## cubic BaSnO3 (Pm-3m), at 5 GPa
DFT-PBEsol results
bulk modulus: 176 GPa
observed: BaSnO3 (cubic perovskite, Pm-3m): bulk modulus 176 GPa (powder, 300 K, high-pressure synchrotron x-ray diffraction)

## BN (F4̄3m), +3% uniaxial strain along [110]
DFT-PBE results
volume: 6.1 Å³ per atom
observed: unstrained BN (F-43m): volume 5.91 Å³/atom (diffraction)

## MoGeSi (I4mm)
PET-OMAD-S (machine-learned potential) results
formation energy: -0.40 eV per atom

## wurtzite BP, +1.6% biaxial strain in the (11-20) plane
DFT-PBEsol results
mean electron effective mass: 0.35 electron masses
observed: unstrained BP (zincblende, F-43m): electron mass 0.67 m_e (300 K)

## Hf₂ZrC₂N (P3m1)
DFT (LDA) results
density of states within about 0.2 eV of the Fermi level: 0.168 states/eV per atom

## In₄As₃N (P4̄3m)
PET-OMAD-S (machine-learned potential) results
volume: 24.6 Å³ per atom

## fluorite-type AuGa₂, -1.2% uniaxial strain along [001]
DFT-PBEsol results
volume: 18.8 Å³ per atom
observed: unstrained AuGa2 (Fm-3m): volume 18.57 Å³/atom (diffraction)

## BeZnS₂ (P3m1), -2% uniaxial strain along [0001]
DFT-PBEsol results
elastic constant C13: 52.50 GPa
elastic constant C33: 199.5 GPa
elastic constant C44: 37.93 GPa
energy relative to the unstrained cell: 3.797 meV/atom
uniaxial stress, positive in tension: -3.463 GPa
Poisson's ratio (Hill average): 0.291

## ZrNbN₂ (P6̄m2)
DFT-PBEsol results
resistivity from phonons at 300 K (in the basal plane): 31.94 μΩ cm
resistivity from phonons at 300 K (along c): 15.50 μΩ cm
electron-phonon coupling constant λ: 0.432
electrons' mean free path at 300 K: 6.134 nm

## diamond cubic Si (Fd-3m)
DFT-PBEsol results
mean electronic relative permittivity: 13.36
mean lattice thermal conductivity at 300 K: 127.9 W/(m K)
mean lattice thermal conductivity at 300 K with a single isotope of each element: 134.3 W/(m K)
long-wavelength refractive index (mean over directions): 3.656
birefringence (extraordinary less ordinary index): 0.000
observed: electronic permittivity 11.9 (diamond, 298 K), thermal conductivity 148 W/(m K) (fcc, 298 K), refractive index 3.45 (diamond, 298 K)

## antifluorite Li2Te (Fm-3m)
DFT-PBEsol results
theoretical band gap: 2.31 eV

## La₄SbP₃ (Pm3̄m)
DFT-PBE results
volume: 29.8 Å³ per atom

## CsCl-type CsBr (Pm3̄m)
DFT-PBEsol results
Poisson's ratio (Hill average): 0.250
longitudinal speed of sound in a polycrystal: 2.488 km/s
transverse speed of sound in a polycrystal: 1.436 km/s
elastic Debye temperature: 140.8 K
observed: Poisson's ratio 0.257 (polycrystal, 300 K, Hill average computed from single-crystal elastic constants), longitudinal speed of sound 2.464 km/s (CsCl structure, polycrystal, derived from elastic constants and density, VRH average), transverse speed of sound 1.413 km/s (CsCl type, single crystal, 286 K, Hill average of single-crystal constants, ultrasonic pulse), Debye temperature 148.8 K

## A15 V₃Sb
DFT-r2SCAN results
volume: 14.7 Å³ per atom
observed: volume 14.71 Å³/atom (diffraction)

## ZrSiC₂ (P3m1)
PW91 results
hole mass (harmonic mean over directions): 0.384 m_e

## TlSe-type TlInTe₂ (I4/mcm)
DFT-PBEsol results
elastic constant C33: 62.28 GPa
elastic constant C44: 16.98 GPa
Poisson's ratio (Hill average): 0.256
longitudinal speed of sound in a polycrystal: 2.513 km/s
transverse speed of sound in a polycrystal: 1.439 km/s
elastic Debye temperature: 150.7 K
observed: Debye temperature 148 K (TlSe type)